We ran hybrid DFT (HSE06) on monoclinic Nb2Ni (space group C2/m, #12) and found that its calculated bandgap energy is 0.00 eV.

We ran hybrid DFT (HSE06) on a (110)-oriented tetragonal ordered ZnSe0.5Te0.5 surface (space group I-42d, #122) (film 10.4 angstroms in thickness) and found that its ionization energy is 5.99 eV.

When monoclinic SrCuSi2 (space group P2_1/m, #11) is calculated with hybrid DFT (HSE06), the calculated bandgap energy is 0.00 eV.

When trigonal BaVRuO6 (space group P312, #149) is calculated with DFT (r2SCAN) (remark: not the ground state), the mh* (harmonic average over directions) is 1.217 m_0 and the maximum local spin moment is 1.730 μB.

When a neutral vacant Ge site in orthorhombic BaPd3Ge (space group Imma, #74) (30-atom cell, μi = μi(pure element)) is calculated with hybrid DFT (HSE06) (remark: doubtful: it includes the strain energy of another functional's geometry), the energy of formation is 2.52 eV.

When trigonal ordered Ga0.5Al0.5As (space group P3m1, #156) is calculated with DFT (LDA), the calculated widest gap in the density of states around EF is 0.725 eV and the calculated occupied-unoccupied gap is 0.725 eV.

When the (100) surface of InAl4Sb5 (space group I-4m2) (8.8 Å film) is calculated with HISS+SOC, the calculated Eg (direct) is 1.783 eV.

When a (110)-oriented tetragonal BeSiSb2 surface (space group I-42d, #122) (film 8.2 angstroms in thickness) is calculated with hybrid DFT (HSE06), the E_vac − E_CBM is 4.51 eV.

When a (110)-oriented orthorhombic La4SbSe2S surface (space group Imma, #74) (film 6.1 angstroms in thickness) is calculated with DFT (r2SCAN), the calculated bandgap energy is 0.00 eV.

We ran DFT-PBEsol on a (100)-oriented tetragonal CaFeNiAs2 surface (space group I-4m2, #119) (film 4.0 angstroms in thickness) (remark: not the ground state; doubtful: this method may have relaxed the cell to another structure than the given one) and found that its magnetic moment is 0.39 Bohr magnetons per atom.

We ran DFT-PBEsol on a (100)-oriented tetragonal Mg2Zn2Al surface (space group P4/mbm, #127) (film 16.5 angstroms in thickness) and found that its average DOS within approximately ±0.2 eV of the Fermi level is 0.432 states/eV per atom.

We ran PET-OMat-S (machine-learned potential) on monoclinic Co4Al5Si (space group C2/m, #12) (remark: without LO-TO splitting) and found that its maximum zone-center phonon frequency (no LO-TO splitting) is 412 cm⁻¹.

We ran hybrid DFT (HSE06) on orthorhombic FeCo6Ga5 (space group Cmmm, #65) and found that its magnetic moment is 0.77 Bohr magnetons per atom.

When a neutral vacant Ga site (next to 1 Ga and 3 Se) in rhombohedral ordered In0.25Ga0.75Se0.75S0.25 (space group R3m, #160) (supercell of 32 atoms) is calculated with DFT (LDA), the calculated widest gap in the density of states around EF is 0.216 eV and the calculated occupied-unoccupied gap is 0.000 eV.

When rhombohedral RbK3ZnP2 (space group R3m, #160) is calculated with DFT-PBEsol, the isotropic aggregate VP is 3.548 km s⁻¹, the transverse elastic wave velocity in the polycrystal is 1.885 km s⁻¹ and the θD^el is 192.9 K.

We ran DFT (r2SCAN) on a neutral Ti antisite on the Fe site in cubic Ti2FeIr (space group Fm-3m, #225) (32-atom cell, μi = μi(pure element)) and found that its energy of formation is 0.56 eV.

We ran r²SCAN+rVV10 on the (110) surface of MnAgZn (space group P4/nmm) (7.9 Å film) and found that its average DOS within approximately ±0.2 eV of the Fermi level is 0.792 states/eV per atom.

Experimentally, CoSi2 (Fm-3m) has a volume of 12.87 Å³/atom (diffraction). We ran DFT-PBEsol on fluorite-type CoSi2 (space group Fm-3m) and found that its mean atomic volume is 12.5 Å3/atom.

When a (110)-oriented B2 OsAl surface (film 12.7 angstroms in thickness) is calculated with DFT (r2SCAN), the average nearest-neighbour interatomic distance is 2.581 angstrom, the slab thickness between the outermost nuclei is 10.64 angstrom and the shortest nearest-neighbor distance is 2.567 angstrom.

We ran TASK on monoclinic Cr2Ag2SbS6 (space group C2/m, #12) and found that its maximum local spin moment is 3.211 μB.

We ran SOGGA11 on a neutral H interstitial in tetragonal RhCo3Al4 (space group P4/mmm, #123) (32-atom cell, μi = μi(pure element)) (remark: doubtful: it includes the strain energy of another functional's geometry) and found that its energy of formation is 0.99 eV.

We ran DFT (r2SCAN) on Ga on the Al site (next to 2 Ir and 6 Rh) in monoclinic IrRh5Al6 (space group C2/m, #12) (1 in every 18 substituted) and found that its substitution energy E_sub is 0.97 eV.

When the (11-20) surface of Ni3Ag3Sn2 (space group R-3m) (6.5 Å film) is calculated with hybrid DFT (HSE06), the calculated bandgap energy is 0.00 eV.

We ran hybrid DFT (HSE06) on a (110)-oriented monoclinic SrMg2Bi2 surface (space group C2/m, #12) (film 9.0 angstroms in thickness) and found that its calculated Eg (direct) is 1.227 eV.

When a neutral vacant Se site (site 1 of 2) in rhombohedral HfInSe2 (space group R3m, #160) (supercell of 28 atoms) is calculated with DFT-PBEsol, the average outward displacement of the defect's nearest neighbors is -0.017 angstrom and the maximum host-atom displacement is 0.380 angstrom.

When monoclinic Ti2IrSi2 (space group C2/m, #12) is calculated with PET-OMAD-S (machine-learned potential), the mean atomic volume is 14.7 Å3/atom.

When a (001)-oriented filled beta-Mn-type Mo3Pt2N surface (film 3.4 angstroms in thickness) is calculated with DFT (r2SCAN), the electron work function is 4.59 eV.

We ran hybrid DFT (HSE06) on a neutral Ge antisite on the Ni site (site 2 of 3) in tetragonal ordered YNi2Sn0.5Ge1.5 (space group P-4m2, #115) (30-atom cell, μi = μi(pure element)) (remark: doubtful: it includes the strain energy of another functional's geometry) and found that its energy of formation is 0.79 eV.

When a (110)-oriented tetragonal Co3Pt5 surface (space group P4/mmm, #123) (film 3.8 angstroms in thickness) is calculated with r²SCAN+SOC (remark: doubtful: it includes the strain energy of another functional's geometry), the surface energy per unit area is 2.19 J m-2.

We ran MACE-MPA-0+D3(BJ) (machine-learned potential) on rhombohedral ordered SrZn0.25Hg0.75O2 (space group R-3m, #166) and found that its mean atomic volume is 20.2 Å3/atom.

When a (11-20)-oriented film of CaPtAl2 (approximately 9 Å thick, indexed in the unit cell of the ordered structure) is calculated with DFT-PBEsol, the unit-cell edge length a is 5.766 angstrom, the b-axis length is 7.477 angstrom, the average nearest-neighbour interatomic distance is 2.592 angstrom and the out-of-plane distance between the outermost atoms is 6.907 angstrom.

We ran DFT (r2SCAN) on monoclinic Ta5Ru (space group C2/m, #12) and found that its unit-cell edge length a is 10.32 angstrom, its b-axis length is 3.250 angstrom, its c lattice constant is 6.504 angstrom, its D_calc is 16.19 g/cm^3, its average nearest-neighbour interatomic distance is 2.782 angstrom and its ∠(a, c) of the conventional cell is 109.0 deg.